According to PBE, cubic Tb3Al in No. 221 (uniaxial strain ε = +1% along [111]) has a lattice constant a of 4.752 Å, a mass density of 7.798 g cm⁻³, an average nearest-neighbour interatomic distance of 3.347 Å, a distance from aluminum to the closest atom in its first coordination shell of 3.347 Å, a longest Al–X distance (X = first-shell neighbor) of 3.372 Å and a strain averaged over the two transverse directions of -0.110 %.

At the PET-OMAD-S (machine-learned potential) level, tetragonal Ta4VC5 in No. 139 (+3% strain along the [100] axis, no transverse cell relaxation) shows a ΔE vs. the undeformed cell of 14.37 meV atom⁻¹ and a longitudinal stress in uniaxial tension (+) or compression (−) of 14.24 GPa.

Experimentally, Cd2SnO4 (Pbam) has a volume of 12.51 Å³/atom (diffraction). At the SevenNet-l3i5 (machine-learned potential) level, orthorhombic Cd2SnO4 in No. 55 shows a V/N of 13.3 A^3/atom.

At the LAK level, NiAsSe in Immm (remark: doubtful: it includes the strain energy of another functional's geometry) shows a formation enthalpy of 0.07 eV per atom.